PET-OMAD-S (machine-learned potential) predicts that Cd3SeTe2 [P3m1] has a volume of 32.1 Å³/atom.
PBE+D3(BJ) gives CdSbTe3 [#12] a volume of 32.7 Å³/atom.
r2SCAN gives GeC [#6] a volume of 12.5 Å³/atom.
r2SCAN gives SnGeSi [P3m1] a volume of 25.7 Å³/atom.
vdW-DF-cx predicts that Cs3Cl2Br [#71] (uniaxial strain ∥ [100]: -1.2%) has a volume of 43.5 Å³/atom.
PW91 gives 3C-GaP a volume of 21.2 Å³/atom. Experimentally, it has a volume of 20.24 Å³/atom (diffraction).
PBEsol predicts that ZrNbN2 [#187] (under biaxial strain of -1% in the (0001) plane) has a volume of 10.9 Å³/atom.
PBEsol gives YSc4InN6 [Amm2] (+2.4% biaxial strain in the (001) plane) a volume of 14.2 Å³/atom.
PBEsol gives Y2Zr2O7 pyrochlore a volume of 12.9 Å³/atom.
PET-OMAD-S (machine-learned potential) gives ZrTiVN3 [#156] a volume of 9.8 Å³/atom.
PET-OMat-S (machine-learned potential) gives Na2Pd3Ni3Ge4 [#191] (uniaxial strain ∥ [0001]: -1%) a volume of 16.6 Å³/atom.
PBEsol gives rutile MgF2 [#136] (uniaxial strain ∥ [100]: -1.5%) a volume of 10.8 Å³/atom. As measured, unstrained MgF2 (P42/mnm) has a volume of 10.88 Å³/atom (diffraction).